Computed values

Within GGA-PBEsol, NaCaLaBr6 [P3] is found to have a Hill-averaged shear modulus G_H of 15.14 GPa, a Hill-averaged Young's modulus of 39.75 GPa, a stiffness matrix element C11 of 51.64 GPa, a stiffness matrix element C12 of 23.04 GPa and a stiffness matrix element C13 of 30.26 GPa.

V2Fe2PtNi3 [I4mm] was studied in PET-OMat-S (machine-learned potential), where its Hill-averaged shear modulus G_H equals 91.32 GPa, its Hill-averaged Young's modulus equals 235.8 GPa, its stiffness matrix element C11 equals 236.8 GPa, its stiffness matrix element C12 equals 159.8 GPa, its stiffness matrix element C13 equals 143.8 GPa and its stiffness matrix element C33 equals 336.5 GPa.

SrAl2SnO6 [P-3m1] was studied in MACE-MPA-0+D3(BJ) (machine-learned potential), where its Hill-averaged shear modulus G_H equals 47.95 GPa, its Hill-averaged Young's modulus equals 130.3 GPa, its stiffness matrix element C11 equals 172.4 GPa, its stiffness matrix element C12 equals 117.4 GPa, its stiffness matrix element C13 equals 147.7 GPa and its stiffness matrix element C33 equals 284.2 GPa.

LaTiZr6 [P-6m2] was studied in MACE-MPA-0 (machine-learned potential), where its Hill-averaged shear modulus G_H equals 19.94 GPa, its Hill-averaged Young's modulus equals 54.87 GPa, its stiffness matrix element C11 equals 94.96 GPa, its stiffness matrix element C12 equals 70.93 GPa, its stiffness matrix element C13 equals 49.47 GPa and its stiffness matrix element C33 equals 134.0 GPa.

Within r²SCAN, BeMnO2 [I-42d] (remark: not the ground state) is found to have a Hill-averaged shear modulus G_H of 64.06 GPa, a Hill-averaged Young's modulus of 170.1 GPa, a stiffness matrix element C11 of 260.0 GPa, a stiffness matrix element C12 of 132.9 GPa, a stiffness matrix element C13 of 142.2 GPa and a stiffness matrix element C33 of 167.7 GPa.

Within GGA-PBEsol, Rb6H4ClF [C2/m] is found to have a Hill-averaged shear modulus G_H of 9.09 GPa, a Hill-averaged Young's modulus of 22.45 GPa, a Poisson's ratio (Hill) of 0.234, a polycrystalline P-wave velocity of 2.988 km s⁻¹ and a v_t (polycrystal) of 1.760 km s⁻¹.

Within SevenNet-l3i5 (machine-learned potential), Ru4Ir5 [I4/mmm] is found to have a Hill-averaged shear modulus G_H of 123.4 GPa, a Hill-averaged Young's modulus of 331.2 GPa, a stiffness matrix element C11 of 552.1 GPa, a stiffness matrix element C12 of 190.0 GPa, a stiffness matrix element C13 of 300.1 GPa and a stiffness matrix element C33 of 455.2 GPa.

When ZrMo2 (Fd-3m) is measured, the shear modulus is 66.1 GPa (C15 Laves, polycrystal, corrected for porosity, sample contains 5% Mo, pulse-echo ultrasound). C15 ZrMo2 [Fd-3m] was studied in EAM (force field), where its Hill-averaged shear modulus G_H equals 89.74 GPa, its Hill-averaged Young's modulus equals 237.9 GPa, its stiffness matrix element C11 equals 347.6 GPa, its stiffness matrix element C12 equals 167.3 GPa, its stiffness matrix element C44 equals 89.48 GPa and its Poisson's ratio (Hill) equals 0.326.

Within MACE-MPA-0 (machine-learned potential), CeLi2Zn3 [P6/mmm] is found to have a Hill-averaged shear modulus G_H of 28.22 GPa, a Hill-averaged Young's modulus of 71.63 GPa, a stiffness matrix element C11 of 86.24 GPa, a stiffness matrix element C12 of 29.54 GPa, a stiffness matrix element C13 of 37.48 GPa and a stiffness matrix element C33 of 84.19 GPa.

Fe2Sn [P-3m1] was studied in PET-OMat-S (machine-learned potential), where its Hill-averaged shear modulus G_H equals 33.89 GPa, its Hill-averaged Young's modulus equals 91.78 GPa, its stiffness matrix element C11 equals 187.8 GPa, its stiffness matrix element C12 equals 62.98 GPa, its stiffness matrix element C13 equals 66.80 GPa and its stiffness matrix element C33 equals 173.8 GPa.

Within MACE-MPA-0+D3(BJ) (machine-learned potential), C4H20B4F2N2O6 [P-1] (at 3 GPa) is found to have a Hill-averaged shear modulus G_H of 6.95 GPa, a Hill-averaged Young's modulus of 18.68 GPa and a Poisson's ratio (Hill) of 0.344.

ErAsO4 [I41/a] was studied in MACE-MPA-0 (machine-learned potential), where its Hill-averaged shear modulus G_H equals 63.04 GPa, its Hill-averaged Young's modulus equals 165.1 GPa, its stiffness matrix element C11 equals 255.8 GPa, its stiffness matrix element C12 equals 118.4 GPa, its stiffness matrix element C13 equals 94.81 GPa and its stiffness matrix element C33 equals 192.7 GPa.

Ca2MnBr6 [R-3] was studied in r²SCAN+rVV10, where its Hill-averaged shear modulus G_H equals 9.52 GPa, its Hill-averaged Young's modulus equals 24.16 GPa, its stiffness matrix element C11 equals 46.35 GPa, its stiffness matrix element C12 equals 12.98 GPa, its stiffness matrix element C13 equals 8.42 GPa and its stiffness matrix element C33 equals 19.70 GPa.

Within r²SCAN+D3(BJ), Mg2Ga2Te2Se3 [P-3m1] (remark: doubtful) is found to have a Hill-averaged shear modulus G_H of 13.19 GPa, a stiffness matrix element C33 of 55.88 GPa and a Poisson's ratio (Hill) of 0.347.

Sr2CdSeO6 [Fm-3m] (cell parameters taken from Ba2CdSeO6) was studied in GGA-PBEsol, where its Hill-averaged shear modulus G_H equals 33.70 GPa, its Hill-averaged Young's modulus equals 90.61 GPa, its stiffness matrix element C11 equals 174.1 GPa, its stiffness matrix element C12 equals 58.47 GPa, its stiffness matrix element C44 equals 23.12 GPa and its Poisson's ratio (Hill) equals 0.344.

Measurements on CuInTe2 (I-42d) find a longitudinal speed of sound of 3.516 km/s (polycrystal, 295 K, ultrasonic pulse-echo) and a transverse speed of sound of 1.853 km/s (polycrystal, 295 K, ultrasonic pulse-echo). Measurements on CuInTe2 (chalcopyrite, I-42d) find a Young's modulus of 64 GPa (ultrasound). Measurements on CuInTe2 (I-42d) find a Poisson's ratio of 0.313. CuInTe2 [Pmn21] was studied in PET-MAD-S 1.6 (machine-learned potential), where its Hill-averaged shear modulus G_H equals 16.96 GPa, its Hill-averaged Young's modulus equals 45.17 GPa, its ΔE (vs. I-42d phase) equals 49.38 meV atom⁻¹, its Poisson's ratio (Hill) equals 0.332, its polycrystalline P-wave velocity equals 3.372 km s⁻¹ and its v_t (polycrystal) equals 1.691 km s⁻¹.

Within PET-MAD-S 1.6 (machine-learned potential), V7AlN2 [Fm-3m] is found to have a Hill-averaged shear modulus G_H of 40.63 GPa, a Hill-averaged Young's modulus of 114.5 GPa, a stiffness matrix element C11 of 266.7 GPa, a stiffness matrix element C12 of 179.0 GPa, a stiffness matrix element C44 of 38.63 GPa and a Poisson's ratio (Hill) of 0.408.

Within SevenNet-l3i5 (machine-learned potential), BaRhRuSn2 [P4/nmm] is found to have a Hill-averaged shear modulus G_H of 8.12 GPa, a Hill-averaged Young's modulus of 23.59 GPa, a stiffness matrix element C11 of 109.4 GPa, a stiffness matrix element C12 of 58.08 GPa, a stiffness matrix element C13 of 79.45 GPa and a stiffness matrix element C33 of 91.94 GPa.

Ba2SrIn2As4 [C2/m] was studied in PET-OMat-S (machine-learned potential), where its Hill-averaged shear modulus G_H equals 15.91 GPa, its Hill-averaged Young's modulus equals 41.37 GPa, its Poisson's ratio (Hill) equals 0.300, its polycrystalline P-wave velocity equals 3.247 km s⁻¹, its v_t (polycrystal) equals 1.735 km s⁻¹ and its Θ_D (elastic) equals 183.4 K.

Within rVV10, C2H16Ga9N [P21] is found to have a Hill-averaged shear modulus G_H of 3.85 GPa, a Hill-averaged Young's modulus of 10.23 GPa and a Poisson's ratio (Hill) of 0.330.

In the lab, PbTe (Fm-3m) shows a Young's modulus of 54.1 GPa (300 K, ultrasonic pulse-echo). In the lab, PbTe (cubic, Fm-3m) shows a shear modulus of 22 GPa (polycrystal, 293 K, isotropic average from single-crystal data). Within GFN1-xTB (tight binding), PbTe [P63/mmc] (atoms initially in the NiAs-type arrangement) is found to have a Hill-averaged shear modulus G_H of 39.87 GPa, a Hill-averaged Young's modulus of 104.8 GPa, a stiffness matrix element C11 of 107.8 GPa, a stiffness matrix element C12 of 75.48 GPa, a stiffness matrix element C13 of 89.72 GPa and a stiffness matrix element C33 of 147.6 GPa.

FeGe2SeTe2 [Immm] was studied in PET-OMat-S (machine-learned potential) (remark: not the ground state), where its Hill-averaged shear modulus G_H equals 29.12 GPa, its Hill-averaged Young's modulus equals 73.38 GPa, its Poisson's ratio (Hill) equals 0.260, its polycrystalline P-wave velocity equals 3.809 km s⁻¹, its v_t (polycrystal) equals 2.169 km s⁻¹ and its Θ_D (elastic) equals 249.1 K.

Within MACE-MPA-0 (machine-learned potential), Zr2CdN [Cmcm] (cell parameters taken from Zr2ZnN) is found to have a Hill-averaged shear modulus G_H of 91.57 GPa, a Hill-averaged Young's modulus of 241.0 GPa, a Poisson's ratio (Hill) of 0.316, a polycrystalline P-wave velocity of 6.460 km s⁻¹, a v_t (polycrystal) of 3.350 km s⁻¹ and a Θ_D (elastic) of 445.7 K.

FeCo5 [Cmmm] was studied in MACE-MPA-0 (machine-learned potential), where its Hill-averaged shear modulus G_H equals 73.69 GPa, its Hill-averaged Young's modulus equals 192.5 GPa, its Poisson's ratio (Hill) equals 0.306, its polycrystalline P-wave velocity equals 5.503 km s⁻¹, its v_t (polycrystal) equals 2.908 km s⁻¹ and its Θ_D (elastic) equals 433.4 K.

BaGe3O4 [P-62c] was studied in MACE-MPA-0 (machine-learned potential), where its Hill-averaged shear modulus G_H equals 13.22 GPa, its Hill-averaged Young's modulus equals 34.21 GPa, its stiffness matrix element C11 equals 26.11 GPa, its stiffness matrix element C12 equals 17.91 GPa, its stiffness matrix element C13 equals 21.99 GPa and its stiffness matrix element C33 equals 122.6 GPa.

C2H8Cl2N4Te2Zn [P-1] was studied in rVV10, where its Hill-averaged shear modulus G_H equals 5.00 GPa, its Hill-averaged Young's modulus equals 13.10 GPa and its Poisson's ratio (Hill) equals 0.311.

Sr2Ag2PSb [P-6m2] was studied in HSE12, where its Hill-averaged shear modulus G_H equals 32.02 GPa, its Hill-averaged Young's modulus equals 79.54 GPa, its stiffness matrix element C11 equals 121.9 GPa, its stiffness matrix element C12 equals 47.62 GPa, its stiffness matrix element C13 equals 22.48 GPa and its stiffness matrix element C33 equals 65.26 GPa.

TiWMn4 [F-43m] was studied in SevenNet-l3i5 (machine-learned potential), where its Hill-averaged shear modulus G_H equals 48.02 GPa, its Hill-averaged Young's modulus equals 133.7 GPa, its stiffness matrix element C11 equals 256.5 GPa, its stiffness matrix element C12 equals 182.4 GPa, its stiffness matrix element C44 equals 57.15 GPa and its Poisson's ratio (Hill) equals 0.392.

Within MACE-MPA-0 (machine-learned potential), Rh4CoSi2 [R-3m] is found to have a Hill-averaged shear modulus G_H of 79.14 GPa, a Hill-averaged Young's modulus of 212.3 GPa, a stiffness matrix element C11 of 332.4 GPa, a stiffness matrix element C12 of 200.0 GPa, a stiffness matrix element C13 of 164.1 GPa and a stiffness matrix element C33 of 300.7 GPa.

Within GGA-PBEsol, CaSiSeO6 [P312] is found to have a Hill-averaged shear modulus G_H of 74.56 GPa, a Hill-averaged Young's modulus of 188.6 GPa, a stiffness matrix element C11 of 329.5 GPa, a stiffness matrix element C12 of 118.4 GPa and a stiffness matrix element C13 of 58.97 GPa.

Hf2Co2Ag [P4/mbm] was studied in PET-OMat-S (machine-learned potential), where its Hill-averaged shear modulus G_H equals 50.37 GPa, its Hill-averaged Young's modulus equals 135.3 GPa, its stiffness matrix element C11 equals 199.7 GPa, its stiffness matrix element C12 equals 118.6 GPa, its stiffness matrix element C13 equals 115.2 GPa and its stiffness matrix element C33 equals 194.2 GPa.

Within GGA-PBEsol, BaBiPO6 [P312] is found to have a Hill-averaged shear modulus G_H of 41.11 GPa, a Hill-averaged Young's modulus of 108.5 GPa, a stiffness matrix element C11 of 207.0 GPa, a stiffness matrix element C12 of 110.0 GPa and a stiffness matrix element C13 of 52.12 GPa.